DFT (PBEsol) run on rock-salt strontium selenide(110) surface (No. 225), t_film = 15.4 Å finished: ionization potential = 4.1 eV
MACE-MPA-0 (machine-learned potential) run on HfTi5N6 (C2/m) finished: volume = 10 Å³ per atom
DFT-LDA run on Zn2PBr (No. 156), atomically thin sheet, 1L nanosheet finished: calculated band gap = 0.2 eV
DFT (PBEsol) run on NiAgIn (No. 156) finished: lowest optical phonon at the zone centre (negative if imaginary) = 76.05 cm⁻¹
DFT (PBEsol) run on anti-CdCl2-type Cs2O (R-3m), (11-20) surface, 8.2 Å film finished: surface energy = 0.2 J/m²
HSE06@PBE run on HfGeO4 (I41/a), (001) surface, 7.8 Å film finished: calculated smallest direct gap = 5.761 eV
PBE+D3(BJ) run on ordered Sb2Se0.5Te2.5(010) surface (No. 8), t_film = 4.2 Å finished: ionization potential = 4.9 eV
DFT (PBE) run on ordered Hf0.5Zr0.5Sn0.5Ge0.5O4 (No. 47) finished: mean electron effective mass = 0.32 electron masses
r2SCAN meta-GGA run on Cs2NbSbW2O12 (No. 12) finished: volume = 15 Å³ per atom
WC run on ordered Mg0.5Zn0.5O(11-20) surface (No. 156), t_film = 4.9 Å finished: ionization potential = 5.4 eV
PET-OMat-S (machine-learned potential) run on Ta2SiC (No. 123) finished: volume = 14 Å³ per atom
r2SCAN meta-GGA run on Ga2AsSb (P3m1), (11-20) surface, 6.2 Å film finished: calculated smallest direct gap = 1.182 eV [experiment: bulk GaAs0.5Sb0.5 (alloy, F-43m): band gap 0.81 eV]
TPSS run on Mg2PCl (No. 156) (remark: doubtful: it includes the strain energy of another functional's geometry) finished: formation energy = -1.1 eV per atom
HSE06 hybrid DFT run on zircon terbium vanadate finished: largest spin moment on one atom = 5.891 μB
DFT (PBE) run on YCu (No. 221) finished: density of states within about 0.2 eV of the Fermi level = 0.581 states/eV per atom, mean Fermi velocity = 5.864 10⁵ m/s
DFT-LDA run on HfSSe (No. 156), atomically thin sheet, 1L nanosheet finished: ionization potential = 5.9 eV
DFT (PBEsol) run on W3Ge2Si4 (No. 12) finished: shear modulus (Hill average) = 182.4 GPa, Young's modulus (Hill average) = 428.0 GPa
HSE06@PBE run on ordered In0.5Ga0.5Se (No. 164) finished: calculated smallest direct gap = 1.072 eV
optB88-vdW run on Nb2Mo2SSe7 (P3m1) finished: density of states within about 0.4 eV of the Fermi level = 0.392 states/eV per atom
PET-OMat-S (machine-learned potential) run on rock-salt TiC (Fm-3m), (110) surface, 6.1 Å film finished: surface energy = 3.3 J/m² [experiment: TiC (Fm-3m): mean surface energy 1.19 J/m² (polycrystal)]
PBE+D3(BJ) run on ordered SnS1.5Te0.5 (No. 166), neutral Te vacancy (VTe), 24-site supercell, all Δμ = 0 relative to the elemental phases (remark: doubtful: it includes the strain energy of another functional's geometry) finished: formation energy = 0.9 eV
DFT-LDA run on MgCd4ZnSe6 (No. 6), substitutional Cl on the Se site (ClSe) (site 2 of 6), 1 in every 12 substituted finished: substitution energy = 0.3 eV
DFT-LDA run on Pb3SSeTe(110) surface (No. 107), t_film = 9.3 Å finished: ionization potential = 4.7 eV
DFT-LDA run on rock-salt ZrN (Fm-3m), (110) surface, 4.8 Å film finished: work function = 3.4 eV [experiment: ZrN (Fm-3m): work function 3.9 eV]
DFT (PBEsol) run on hafnium oxide(100) surface (No. 29), t_film = 5.2 Å (remark: doubtful: a label or description may not fit the structure that was computed) finished: ionization potential = 7.4 eV
HSE06@PBE run on gamma-aluminum hydride(100) surface, t_film = 8.1 Å finished: calculated smallest direct gap = 4.150 eV [experiment: bulk AlH3 (R-3c): optical gap 3.72 eV (powder, UV-vis diffuse reflectance absorption edge)]
DFT (PBE) run on HfPt2S6 (No. 12), atomically thin sheet, 1L nanosheet (remark: doubtful) finished: hole mass (harmonic mean over directions) = 2.733 m_e
HSE06@PBE run on α-quartz SiO2 (P3221), (0001) surface, 7.3 Å film finished: calculated smallest direct gap = 5.579 eV [experiment: bulk SiO2 (P42/mnm): optical gap 8.75 eV (single crystal, 290 K, optical absorption threshold)]
DFT (PBE) run on FeTeS (P21/c), (010) surface, 5.9 Å film (remark: doubtful) finished: mean distance to the nearest neighbour = 2.272 Å, distance between the film's outermost nuclei = 4.882 Å, shortest distance between two atoms = 2.159 Å
PBE+D3(BJ) run on niobium diselenide (No. 194), atomically thin sheet, number of layers: 2 finished: work function = 5.5 eV [experiment: NbSe2 (P63/mmc): work function 5.9 eV]
PET-OMat-S (machine-learned potential) run on ordered Sc0.5Ga0.25Al0.25N (No. 156), neutral N vacancy (VN) (next to 4 Sc), 32-site supercell, all Δμ = 0 relative to the elemental phases finished: formation energy = 3.8 eV
PET-OMat-S (machine-learned potential) run on MoPt2-type VNi2(001) surface, t_film = 15.0 Å finished: surface energy = 2.5 J/m²